Calculated properties

Crystal & Symmetry & Case & experiment & Functional & Remark & Result \\
\hline
TaWNiCu & Pmmm & - & - & mBEEF & - & average volume per atom 13.5 Å³ per atom \\
Zn$_{2}$PtAg & P4/mmm & - & - & r²SCAN & - & bulk resistivity × MFP, c direction 17.14 10⁻¹⁶ Ω m² \\
magnesium gallium selenide & I$\bar{4}$2m & on the lattice of MgAl2Se4 & unstrained MgGa2Se4 (defect chalcopyrite-like, tetragonal, I-4): band gap 2.96 eV (powder, 300 K, UV-Vis-NIR diffuse reflectance) & r²SCAN & - & theoretical bandgap 1.69 eV \\
Cu₂ZnGeS₂Se₂ & Fmm2 & - & Cu2ZnGeS2Se2 (alloy, I-4): band gap 1.69 eV (film, external quantum efficiency edge) & HSE06 & - & theoretical E$_{g}$ (direct) 1.197 eV \\
SrFe$_{2}$O$_{6}$ & P$\bar{3}$1m & - & - & AM05 & not the ground state & magnetization M 0.66 Bohr magnetons per atom \\
CoIn & Pm$\bar{3}$m & - & - & HISS & - & electronic DOS in a window of about ±0.2 eV centered on the Fermi energy 0.372 states/eV per atom; spin polarisation in the vicinity of the Fermi level -20.65 %; maximum local spin moment 1.961 μ_B \\
Ta$_{2}$NbRu & P4/mmm & -1.5% biaxial strain in the (100) plane & - & PBEsol & without LO-TO splitting & top zone-centre optical mode 264 cm⁻¹ \\
V$_{2}$Al & I4/mmm & - & - & HSEsol & - & lowest zone-centre optic mode frequency (negative when imaginary) 290.8 cm⁻¹ \\
ScAgS$_{2}$ & R$\bar{3}$m & - & - & LDA & - & theoretical bandgap 1.13 eV \\
SrRuRhSi$_{2}$ & I$\bar{4}$m2 & - & - & PET-OMat-S (machine-learned potential) & - & c$_{44}$ 66.01 GPa; polycrystalline Poisson's ratio ν (Hill average) 0.187; longitudinal acoustic velocity (polycrystalline average) 5.227 km s⁻¹; transverse sound velocity v$_{t}$ of the polycrystalline aggregate 3.243 km s⁻¹; θ$_{D}$ from elastic constants 403.9 K \\
Na3In3SeS5 & P31m & at 2 GPa & - & PET-OMAD-S (machine-learned potential) & without LO-TO splitting & top zone-centre optical mode 282 cm⁻¹ \\
BaHfP2O8 & C2/m & -0.75% uniaxial strain along [001] & - & PBEsol & - & average volume per atom 14.8 Å³ per atom \\
tetragonal yttrium disilicide & - & +3% biaxial strain in the (110) plane & unstrained YSi2 (P6/mmm): volume 17.71 Å³/atom (diffraction) & r2SCAN+SOC & - & average volume per atom 20.0 Å³ per atom \\
NbAl & P$\bar{6}$m2 & - & - & PBEsol & - & lowest zone-centre optic mode frequency (negative when imaginary) 176.7 cm⁻¹ \\
BiInS3 & P21/m & -0.8% biaxial strain in the (010) plane & - & PBEsol & without LO-TO splitting & top zone-centre optical mode 303 cm⁻¹ \\
ScPt$_{2}$Ag & I4/mmm & - & - & r²SCAN & - & average volume per atom 16.5 Å³ per atom \\